C8H5FeNO2S (P-1): calculated and measured properties

### Volume
| source | value | notes |
|---|---|---|
| r2SCAN+rVV10 | 11.93 Å³/atom | calculated |
| lab | 12.48 Å³/atom | 100 K, diffraction |